crystal  symmetry  system  experiment  theory  calculated band gap [eV]
Li2SnS3  #9  -  Li2SnS3 (C2/c): band gap = 2.38 eV  B3LYP  3.47
Sb2Bi2Se3Te3  #8  -  -  rev-vdW-DF2  0.22
Pr2O2Te  #139  -  optical gap = 2.6 eV (roughly, at an unstated temperature, from a diffuse-reflectance Tauc plot, on a powder)  PBEsol  0.00
ScZrRuIn (110)  #99  d_slab = 4.5 Å  -  HSE06  0.00
CaZnSn (110)  #216  d_slab = 9.3 Å  -  HSE06  0.22
Nb2W  I4/mmm  (001) surface, 4.9 Å film  -  PBEsol  0.00
LiBaP  P63/mmc  (11-20) surface, 4.5 Å film  -  HSEsol  0.71
BeZn2Hg2Te5  #6  -  -  HSE06  1.27